First-principles data

Within DFT-r2SCAN, TcAl [No. 123] is found to have a ρ of 7.39 g/cc, an energy above the convex hull of competing phases of 206 meV/atom and a D(EF) of 0.86 per eV per atom. Within DFT-r2SCAN, α-GaPO₄ [No. 152] is found to have a V/N of 13 Å³/atom. Experiment gives it a volume of 12.74 Å³/atom (293 K, diffraction). Within r²SCAN+rVV10, a (010) slab of Sr(OH)₂·H₂O [No. 26] is found to have a surface energy γ of 0.3 J/m^2. Within AMSET (on r²SCAN's bands), YIn3Se6 [R3] is found to have an electron drift mobility in the PV cell of 337.7 cm2/V·s and a hole mobility (μh) of the cell's absorber of 13.0 cm2/V·s. Within r²SCAN+rVV10, paraelectric SbSI is found to have a V/N of 30 Å³/atom. In experiments on SbSI (Pnma), the volume is 29.49 Å³/atom (diffraction). Within DFT-r2SCAN, ordered NaAlTe₀.₅S₁.₅ [No. 5] is found to have a ΔHf of -1.3 eV/atom. Within DFT-r2SCAN, GeMoO₄ [No. 109] is found to have a bulk modulus of 248 GPa. ZrPt₈ [No. 139] was studied in DFT-r2SCAN, where its ΔHf equals -0.5 eV/atom. CaB₂C₆ [No. 42] was studied in DFT-HSE06, where its theoretical Eg (direct) equals 1.04 eV, its ρ equals 2.17 g/cc and its energy above the convex hull of competing phases equals 42 meV/atom. Within DFT-r2SCAN, the (21-30) surface of Nb2Mn3Ni [P63/mmc] is found to have a surface energy γ of 2.4 J/m^2. Within r²SCAN+U, Co₂P₅O₁₆ [No. 13] is found to have a ρ of 3.02 g/cc and an energy above the convex hull of competing phases of 58 meV/atom. Within DFT-r2SCAN, a (001) slab of Th₃Bi₂N₂ [No. 12] is found to have a vacuum work function of 3.9 eV. A (20-1) slab of CaPd₃P₂ [No. 12] was studied in DFT-r2SCAN, where its vacuum work function equals 4.1 eV. A (101) slab of ZnBeSi₂N₄ [No. 82] was studied in DFT-r2SCAN (remark: may be polar), where its surface energy γ equals 3.0 J/m^2. SrPo [No. 225] was studied in DFT-r2SCAN, where its net magnetization equals 0.0 μ_B/atom. Ti₄MoCo [No. 65] was studied in PBEsol+DMFT at 600 K with a fixed double counting, paramagnetic, where its band gap of the paramagnetic state from DMFT equals 0.0 eV, its m*/m_band (DMFT) equals 1.22, its DMFT-calculated electronic heat capacity coefficient per f.u. equals 30.5 mJ/(mol K²), its largest instantaneous local magnetic moment along one axis from DMFT equals 1.70 μ_B and its largest long-time local moment (z component, paramagnetic DMFT) equals 0.26 μ_B. Within r²SCAN+U, FeCr2O4 [I41/amd] is found to have a net magnetization of 0.3 μ_B/atom. In experiments on FeCr2O4 (phase not stated), the saturation moment per atom is 0.12 μB (4.2 K, measured at 10 kOe). LaSiAs3 [Pna21] was studied in DFT-r2SCAN, where its net magnetization equals 0.0 μ_B/atom. Within DFT-r2SCAN, Fe₂GaSi [No. 123] is found to have a modulus of elasticity in shear of 123 GPa and a modulus of elasticity of 314 GPa. CaV2O5 [Pmmn] was studied in r²SCANh, where its net magnetization equals 0.0 μ_B/atom. HoCd4 [Imma] was studied in DFT-r2SCAN (remark: 4f moments left out), where its net magnetization equals 0.0 μ_B/atom. A (10-1) slab of ordered Mg₀.₄Cd₀.₆Te₀.₂S₀.₈ [No. 4] was studied in DFT-r2SCAN, where its valence band maximum below the vacuum level equals 6.4 eV. Within DFT-r2SCAN, RbCu4S3 [P4/mmm] is found to have a bulk modulus of 51 GPa. MgGaF₅ [No. 15] was studied in G0W0 from r²SCAN, before the exciton, where its theoretical Eg (G0W0, no excitonic correction) equals 10.90 eV. Within DFT-r2SCAN, a (100) slab of Zr₄TaAl₃ [No. 140] is found to have a surface energy γ of 2.1 J/m^2. HfFe₆Ga₆ [No. 71] was studied in DFT-r2SCAN, where its highest magnetic moment on any atom equals 2.53 μ_B, its saturation magnetization equals 0.90 T, its absolute spin polarisation at the Fermi level equals 42 % and its energy change from FM to the most stable non-FM ordering equals 28 meV per magnetic atom. Within DFT-r2SCAN, brownmillerite-type Ca₂Al₂O₅ is found to have a ΔHf of -3.3 eV/atom. Measurements on Ca2Al2O5 (phase not stated) find a formation enthalpy of -704 kcal/mol, or -3.39 eV/atom (298 K). Within PBEsol+DMFT at 600 K with a fixed double counting, VMn₂NiAs₂ [No. 26] is found to have a minimum of the magnetic-ion character at the VBM and at the CBM (DMFT, 0 if gapless or if the gap is set by a wide band) of 0.00 %. Within derived from G0W0 from HSE06, MgGa₂SnN₄ [No. 121] is found to have a ΔEg (G₀W₀ − HSE06) of 0.59 eV. Within DFT-r2SCAN, K₂Se₃ [No. 36] is found to have a bulk modulus of 17 GPa. ordered PbSe₀.₂₅S₀.₇₅ [No. 166] was studied in DFT-r2SCAN, where its V/N equals 27 Å³/atom. TlAgTe [No. 62] was studied in DFT-HSE06, where its theoretical Eg (direct) equals 1.22 eV, its ρ equals 8.48 g/cc and its energy above the convex hull of competing phases equals -14 meV/atom.